Simulation summary

HSE06@PBE run on GeHfO8Si2 (Imm2), (001) in-plane biaxial strain of +2%, no out-of-plane cell relaxation finished: calculated smallest direct gap = 4.268 eV
SCAN run on rock-salt stannous selenide (Fm-3m) finished: calculated E_gap = 0.00 eV; vs measured: SnSe (orthorhombic GeS type, Pnma): band gap 0.9 eV
PET-MAD-S 1.6 (machine-learned potential) run on ZrWMo2N4 (P2/m), +1% biaxial strain in the (010) plane finished: average volume per atom = 10.7 Å³ per atom
PW91+SOC run on Heusler LiPd2Ge (Fm-3m) finished: density of states N(E) averaged over approximately E_F ± 0.2 eV = 0.458 states/eV per atom, avg. Fermi velocity v_F = 7.004 10⁵ m/s
CHGNet 0.3.0 (machine-learned potential) run on O12Pb3Si3W (R3) finished: average volume per atom = 17.1 Å³ per atom
PBE run on GeN4Si2 (Cc), -2% equibiaxial strain in (001) finished: conduction-band effective mass = 0.54 mₑ
r2SCAN run on In3Ga2AlN6 (Cm) finished: harmonic average of the effective mass of holes over crystal directions = 0.317 mₑ
MACE-MPA-0 (machine-learned potential) run on Fe5Ni (R-3m), +1.6% biaxial strain in the (11-20) plane, other dimensions held finished: elastic strain energy = 3.538 meV per atom, average in-plane stress (tensile positive) = 2.579 GPa